DFT results

Within PBEsol, RbLiAg2Te2 [P-3m1] (remark: without LO-TO splitting) is found to have an ω_max(Γ) of 231 cm⁻¹.

Within r2SCAN, Ca2Ta2O7 [P-1] (in the unit cell of Ca2V2O7) (remark: without LO-TO splitting) is found to have an ω_max(Γ) of 943 cm⁻¹.

Pt2Te [P63/mmc] was studied in PBEsol (remark: without LO-TO splitting), where its ω_max(Γ) equals 170 cm⁻¹.

Within HSE06, TiCo2P2 [P-3m1] (remark: without LO-TO splitting) is found to have an ω_max(Γ) of 431 cm⁻¹.

Bi2Te3-type In2Te3 [R-3m] was studied in optB88-vdW (remark: without LO-TO splitting), where its ω_max(Γ) equals 139 cm⁻¹.

2H-SnS2 [P-3m1] (+2.25% shear strain between [0001] and [11-20]) was studied in r2SCAN+D3(BJ) (remark: without LO-TO splitting), where its ω_max(Γ) equals 345 cm⁻¹. In the lab, unstrained SnS2 (P-3m1) shows a highest zone-centre phonon of 339 cm⁻¹ (single crystal, room-temperature far-infrared reflectivity).

Within PBEsol, MgCd2Sn [P4/mmm] (remark: without LO-TO splitting) is found to have an ω_max(Γ) of 187 cm⁻¹.

Within r2SCAN, Mg2Hg2S3Te [Cmmm] (remark: without LO-TO splitting) is found to have an ω_max(Γ) of 237 cm⁻¹.